Task: estimate the GGA-PBEsol result for Y4PSe3 in Pm-3m (on the lattice of Y4PS3).
Answer: Voigt–Reuss–Hill shear modulus 59.96 GPa, Hill Young's modulus EH 156.7 GPa, single-crystal elastic constant C11 336.9 GPa, single-crystal elastic constant C12 34.17 GPa and single-crystal elastic constant C44 28.54 GPa

Task: estimate the MACE-MPA-0 (machine-learned potential) result for kyawthuite (BiSbO4) in C2/c.
Answer: volume per atom 14.0 Å³ per atom
Experiment gives BiSbO4 (C2/c) a volume of 12.86 Å³/atom (293 K, diffraction).

Task: estimate the DFT-LDA result for monoclinic lead metagermanate (PbGeO3) in Cm (uniaxial [100] strain of -1%).
Answer: lattice parameter along the a axis 13.47 Å, b-axis lattice constant 2.966 Å, length of lattice vector c 7.236 Å, mass density 7.679 g cm⁻³, mean NN distance 1.908 Å and minimum first-shell distance around O 1.736 Å
Experiment gives unstrained PbGeO3 (phase not stated) a density of 6.54 g/cm³ (single crystal).

Q: What does GGA-PBEsol give for beta-mercury(II) sulfide in F-43m (cell parameters taken from CdS)?
A: The Voigt–Reuss–Hill shear modulus is 14.69 GPa, the Hill Young's modulus EH is 41.21 GPa, the single-crystal elastic constant C11 is 80.33 GPa, the single-crystal elastic constant C12 is 65.65 GPa, the single-crystal elastic constant C44 is 23.30 GPa and the Hill-averaged Poisson ratio is 0.403.
In experiments on unstrained HgS (cubic, F-43m), the C44 is 26.4 GPa. In experiments on unstrained HgS (β, F-43m), the C11 is 81.3 GPa (300 K) and the C12 is 62.2 GPa (300 K).

Q: What does GGA-PBE give for NaCoO2 in C2/m?
A: The volume per atom is 10.6 Å³ per atom.

Q: What does PBE+D3(BJ) give for W4S7Se in P3m1 (+1.8% shear strain between [1-100] and [0001]) (remark: doubtful)?
A: The effective mass of electrons is 0.54 mₑ.

Task: estimate the GGA-PBE result for HoSc2FeB4 in C2/m.
Answer: volume per atom 13.8 Å³ per atom

Q: What does r2SCAN+D3(BJ) give for tetragonal aluminium antimonide (AlSb) in I-4m2?
A: The mean density of states in a window of roughly ±0.2 eV centred on EF is 0.353 states/eV per atom and the Fermi velocity averaged over the Fermi surface is 12.21 10⁵ m/s.

Q: What does EAM (force field) give for Fe in Fm-3m?
A: The bulk modulus is 101 GPa.
As measured, Fe (bcc, Im-3m) has a bulk modulus of 168 GPa.

Q: What does GGA-PBE give for orthorhombic iron monoboride (FeB) in Cmcm?
A: The formation energy from the elements is -0.38 eV atom⁻¹.
As measured, FeB (orthorhombic, Pnma) has a formation enthalpy of -71.2 kJ/mol.

Task: estimate the TPSS result for orthorhombic Hf2MoWSi8 (hafnium molybdenum tungsten silicide) in C222 (cell parameters taken from Ti2MoWSi8).
Answer: mean density of states in a window of roughly ±0.4 eV centred on EF 0.294 states/eV per atom

Q: What does GGA-PBEsol give for orthorhombic VCoSi (vanadium cobalt silicide) in Pnma?
A: The volume per atom is 11.8 Å³ per atom.
As measured, it has a volume of 12.23 Å³/atom (293 K, diffraction).

Task: estimate the GGA-PBEsol result for rhombohedral Ca10As5ClBr4 in R-3m.
Answer: hole eff. mass (directional harmonic avg.) 0.540 mₑ

Task: estimate the GGA-PBEsol result for monoclinic Ni8GeSi7 in Pm.
Answer: volume per atom 12.0 Å³ per atom

Task: estimate the GGA-PBEsol result for SnGe6SeTe6 in Cm.
Answer: effective mass of electrons 0.28 mₑ

Q: What does GGA-PBEsol give for orthorhombic CdB4Ga in Pmmm?
A: The mean density of states in a window of roughly ±0.2 eV centred on EF is 0.239 states/eV per atom.

Task: estimate the PET-MAD-S 1.6 (machine-learned potential) result for LiCuAl2 in P-3m1.
Answer: bulk modulus 37 GPa

Task: estimate the PBE+D3(BJ) result for SbTaS2Se2 in P-6m2 (+1% uniaxial strain along [11-20]).
Answer: lattice parameter along the a axis 3.489 Å, length of lattice vector c 12.39 Å, mass density 6.628 g cm⁻³, mean NN distance 2.627 Å, minimum first-shell distance around S 2.647 Å and distance from sulfur to the furthest atom in its first coordination sphere 2.657 Å

Task: estimate the PET-OMAD-S+D3(BJ) (machine-learned potential) result for monoclinic arsenious sulfide (As2S3) in C2/m (cell parameters taken from As2Se3) (remark: without LO-TO splitting).
Answer: maximum zone-center phonon frequency (no LO-TO splitting) 333 cm^-1

Task: estimate the r²SCAN result for trigonal vanadium(II) iodide (VI2) in P-3m1 (remark: doubtful).
Answer: effective mass of electrons 1.17 mₑ

Q: What does r²SCAN give for hexagonal Pt6TiSi2 (platinum titanium silicide) in P-6?
A: The formation energy from the elements is -0.67 eV atom⁻¹.

Task: estimate the GGA-PBE result for YSc2In2N5 in Cm (-3% biaxial strain in the (001) plane) (remark: doubtful).
Answer: hole eff. mass (directional harmonic avg.) 0.486 mₑ and energy relative to the unstrained structure 26.66 meV atom⁻¹

Q: What does r2SCAN+rVV10 give for hexagonal KCdCO3F in P-6m2?
A: The effective mass of electrons is 0.43 mₑ.

Task: estimate the HSEsol result for trigonal InCuS2 (indium copper sulfide) in P3m1.
Answer: theoretical energy band gap 1.19 eV
Measurements on InCuS2 (chalcopyrite, I-42d) find a band gap of 1.5 eV.